According to DFT (PBEsol), monoclinic ScAlO3 (P2_1/m) has a calculated direct gap Eg,dir of 5.072 eV.

At the DFT (r2SCAN) level, AlB4P3As2 (R3m) (at 6 GPa) shows a calculated direct gap Eg,dir of 1.816 eV.

According to DD-r²SCANH, orthorhombic Pb3O4 (Pbam) has a calculated direct gap Eg,dir of 2.972 eV.

According to hybrid DFT (HSE06), Cs3RbTe2 (P-4m2) has a calculated direct gap Eg,dir of 2.572 eV, a reciprocal of the direction-averaged inverse hole effective mass of 1.957 m_e, a GH of 4.52 GPa, an E_Hill of 11.91 GPa, an elastic stiffness coefficient c11 of 16.71 GPa and an elastic stiffness coefficient c12 of 8.61 GPa.

At the hybrid DFT (HSE06) level, monoclinic GaAlAs2 (P2/m) shows a calculated direct gap Eg,dir of 0.773 eV.

According to DFT (PBEsol), RbLiZrF6 (P312) has a calculated direct gap Eg,dir of 7.215 eV.

According to DFT (PBEsol), Cd4SSe3 (Pmn21) (at 4.5 GPa) has a calculated direct gap Eg,dir of 0.807 eV.

At the LC-ωPBE level, In2Al2AsBi3 (P3m1) shows a calculated direct gap Eg,dir of 3.800 eV.

At the rVV10 level, rhombohedral ZnAl2S4 (R-3m) shows a calculated direct gap Eg,dir of 1.716 eV.

According to SCAN0, CaMg2Bi2 (P-3m1) has a calculated direct gap Eg,dir of 1.731 eV.

At the hybrid DFT (HSE06) level, rhombohedral CaGeTe2 (R-3m) shows a calculated direct gap Eg,dir of 2.091 eV and a reciprocal of the direction-averaged inverse hole effective mass of 0.915 m_e.

According to DFT (LDA), tetragonal BeGaAlSe4 (I-4) has a calculated direct gap Eg,dir of 1.620 eV.

At the HSE06+D3 level, HfSeH2 (R-3m) shows a calculated direct gap Eg,dir of 1.577 eV.

At the hybrid DFT (HSE06) level, trigonal Cd6SeTe5 (P3m1) shows a calculated direct gap Eg,dir of 1.271 eV.

According to DFT (r2SCAN), orthorhombic MgZnO2 (Pmmn) (+2% biaxial strain in the (100) plane) has a calculated direct gap Eg,dir of 3.334 eV. Measurements on MgZnO2 (alloy, P63mc) find a band gap of 4.5 eV (film).

According to DFT (PBEsol), Hg3Zn4Se7 (R3) (on the lattice of Cd3Zn4Se7) has a calculated direct gap Eg,dir of 0.174 eV.